CdPt2In (Pmm2) | PET-OMat-S (machine-learned potential) | compression modulus: 136 GPa
trigonal AgC2N3 (P3121), +2% uniaxial strain along [1-100] | DFT-r2SCAN (remark: doubtful: two programs disagree under PBEsol) | volume: 14.4 Å3/atom [experiment: unstrained AgC2N3 (Pnma): volume = 14.53 Å³/atom (diffraction)]
Ba2Mg2SeS3 (Pmm2), +2% uniaxial strain along [001] | PET-OMat-S+D3(BJ) (machine-learned potential) | volume: 26.0 Å3/atom
rhombohedral ZnGa4P4S (R3m, no. 160), ε_biax = +1.5% in the (11-20) plane, all other strains zero | DFT-HSE06 | calculated minimum direct energy gap: 2.331 eV
Ag2ZnSnS4 (I-42m), +1% biaxial strain in the (110) plane | DFT (LDA) | volume: 21.7 Å3/atom
trigonal W3S5Se (P3m1, no. 156) | rVV10 | effective mass of electrons: 0.47 m₀
orthorhombic W2Ru3PtNi2 (Fmmm, no. 69) | PET-OMat-S (machine-learned potential) | Voigt–Reuss–Hill shear modulus: 131.9 GPa | VRH Young's modulus: 340.8 GPa | highest zone-center phonon frequency of the computed cell: 237.0 1/cm | mixing energy relative to WRu2Ni and WPt2Ni in the P4/mmm structure: -20.91 meV atom⁻¹ | νH: 0.291 | longitudinal wave velocity of the polycrystalline aggregate: 5.503 km s⁻¹
orthorhombic SrYPt2 (Amm2, no. 38) | DFT (LDA) | density of electronic states g(E) within roughly 0.2 eV on either side of the Fermi level: 0.461 states/eV per atom | average electron speed at the Fermi level: 5.028 10⁵ m/s | unscreened plasma energy averaged over polarisation directions: 3.940 eV | (ρλ)_avg over directions: 19.15 10⁻¹⁶ Ω m²